Calculated properties

- LiCu2Si in Fm-3m, at 20 GPa: WC DOS within ~0.2 eV of E_F 0.199 states/eV per atom, mean Fermi velocity ⟨v_F⟩ 11.28 10⁵ m/s
- Pb3La4SiO4 in I4mm: PBEsol bulk modulus B_0 65 GPa
- Al4RuNbTi2 in Pmmm: SevenNet-0 (machine-learned potential) (remark: doubtful: it relaxed to a cell whose proportions differ from the given one's by over 8%) bulk modulus B_0 144 GPa
- Sr3As2O8 in R-3m: PBEsol ε_∞ (isotropic average) 3.439, directionally averaged long-wavelength refractive index 1.855, birefringence Δn (n_e − n_o) 0.018
- Ga2ZnSiAsP3 in Cm: HISS mean atomic volume 20.0 Å³ per atom
- BaSbO3 in R-3, -2.25% equibiaxial strain in (11-20): PBEsol mean atomic volume 14.7 Å³ per atom
- TaLuP2 in P6_3/mmc: mBEEF DOS within ~0.2 eV of E_F 0.060 states/eV per atom
- AlGa2B3N2P4 in Cm: r2SCAN mean atomic volume 13.2 Å³ per atom
- In3GaN3As in P3m1: PET-OMAD-S (machine-learned potential) mean atomic volume 17.0 Å³ per atom
- Sc3As2Bi in P-3m1: r2SCAN lowest optical-branch frequency at the BZ center (negative for an imaginary mode) 89.75 cm-1
- LaSO in Cmce: PBEsol mean atomic volume 18.9 Å³ per atom [expt.: volume = 19.43 Å³/atom (diffraction)]
- AlGa2NSb2 in Imm2: PBEsol DOS within ~0.2 eV of E_F 0.137 states/eV per atom, arithmetic mean of the Voigt and Reuss shear moduli 36.61 GPa, E_Hill 94.17 GPa, Poisson's ratio (Voigt–Reuss–Hill average) 0.286, longitudinal sound speed in the polycrystalline material 4.672 km s⁻¹, transverse acoustic velocity v_T in polycrystalline form 2.557 km s⁻¹